At the GGA-PBEsol level, Lu-doped wurtzite GaN with Lu on 25% of cation sites (σ = 0, single SQS configuration, Ga₃₆Lu₁₂N₄₈) (remark: not checked against measurements) shows a lattice constant a of 3.314 Å and a lattice constant c of 5.249 Å. According to r²SCAN, AlN, layered hexagonal, buckling suppressed by constraint, Zr dopant on 6.25% and compensating V_cation on 2.08% of cation sites (σ = 0, single SQS configuration, Al₄₄Zr₃N₄₈) (remark: not checked against measurements) has a lattice constant a of 3.328 Å and a lattice constant c of 4.187 Å. At the r²SCAN level, Ga-doped wurtzite Al₀.₆₇Sc₀.₃₃N with Ga on 8.33% of cation sites ((0001) film, -2% biaxial strain, one Al₂₈Sc₁₆Ga₄N₄₈ SQS) (remark: not checked against measurements) shows a lattice constant a of 3.203 Å and a lattice constant c of 5.151 Å. According to DFT-LDA, rock salt GaN with Lu on 41.7% of the cation sites (stress-free, one quasi-random Ga28Lu20N48 cell) (remark: not checked against measurements) has a lattice constant a of 4.455 Å. According to GGA-PBEsol, polar o-ZrO₂ with 9.38% of the cations replaced by Sr and 4.69% of the O sites left vacant as compensation (σ = 0, single SQS configuration, Zr₂₉Sr₃O₆₁) (remark: not checked against measurements) has a lattice constant a of 5.269 Å, a lattice constant b of 5.100 Å and a lattice constant c of 5.156 Å. According to HSE, Zn and Hf co-doped wurtzite AlN (25% and 25% of cation sites, respectively) (σ = 0, single SQS configuration, Al₂₄Zn₁₂Hf₁₂N₄₈) (remark: not checked against measurements) has a lattice constant a of 3.288 Å and a lattice constant c of 5.059 Å. At the GGA-PBEsol level, zinc-blende-type GaN alloyed with Mg and Ti at cation fractions of 12.5% and 12.5%, respectively (σ = 0, single SQS configuration, Ga₃₆Mg₆Ti₆N₄₈) (remark: not checked against measurements) shows a lattice constant a of 4.532 Å. According to GGA-PBEsol, B1 hafnium carbide has a lattice constant a of 4.607 Å. In experiments on HfC (Fm-3m), a = 4.64 Å (powder, X-ray diffraction). According to r2SCAN+rVV10, wurtzite ZnO with Mg on 66.7% of the cation sites ((0001) film at 0% biaxial strain, one quasi-random Mg32Zn16O48 cell) (remark: not checked against measurements) has a lattice constant a of 3.257 Å and a lattice constant c of 5.102 Å. According to r2SCAN+rVV10, polar o-HfO₂ with 3.12% of the cations replaced by Ba and 1.56% of the O sites left vacant as compensation ((111) film, -2% biaxial strain, one Hf₃₁BaO₆₃ SQS) (remark: not checked against measurements) has a lattice constant a of 5.207 Å, a lattice constant b of 4.982 Å and a lattice constant c of 5.031 Å. At the DFT-LDA level, rocksalt-structured MgO (epitaxial (111) film, +1% in-plane biaxial strain, R-3m symmetry, axes a_pc ≤ b_pc ≤ c_pc) (remark: not checked against measurements) shows a lattice constant a of 4.184 Å, a lattice constant b of 4.184 Å, a lattice constant c of 4.184 Å, a volume per formula unit of 18.31 Å³ and a largest deviation of a cell angle from 90° of 0.5 degrees. At the r²SCAN level, polar orthorhombic (Pca21) Hf0.25Zr0.75O2 with Sc on 6.25% of the cation sites and compensating vacancies on 1.56% of the O sites (stress-free, one quasi-random Zr23Hf7Sc2O63 cell) (remark: not checked against measurements) shows a lattice constant a of 5.268 Å, a lattice constant b of 5.061 Å and a lattice constant c of 5.098 Å. According to r²SCAN, a random zinc-blende InP0.5As0.5 alloy has a lattice constant a of 6.007 Å, a mean As-In bond length of 2.634 Å and a mean In-P bond length of 2.569 Å. At the r2SCAN+rVV10 level, wurtzite AlN doped with 41.7% Sc on the cation sites, with the dopants aligned in continuous columns along the c axis (Al₂₈Sc₂₀N₄₈ periodic cell, no epitaxial constraint, relaxed lattice) shows a lattice constant a of 3.309 Å and a lattice constant c of 4.959 Å. At the DFT-LDA level, Er-doped layered hexagonal AlN (16.7% of cation sites, layers held flat) (σ = 0, single SQS configuration, Al₄₀Er₈N₄₈) (remark: not checked against measurements) shows a lattice constant a of 3.377 Å and a lattice constant c of 4.304 Å. According to DFT-LDA, layered hexagonal (held flat) GaN with Sc on 20.8% of the cation sites (stress-free, one quasi-random Ga38Sc10N48 cell) has a lattice constant a of 3.371 Å and a lattice constant c of 4.540 Å.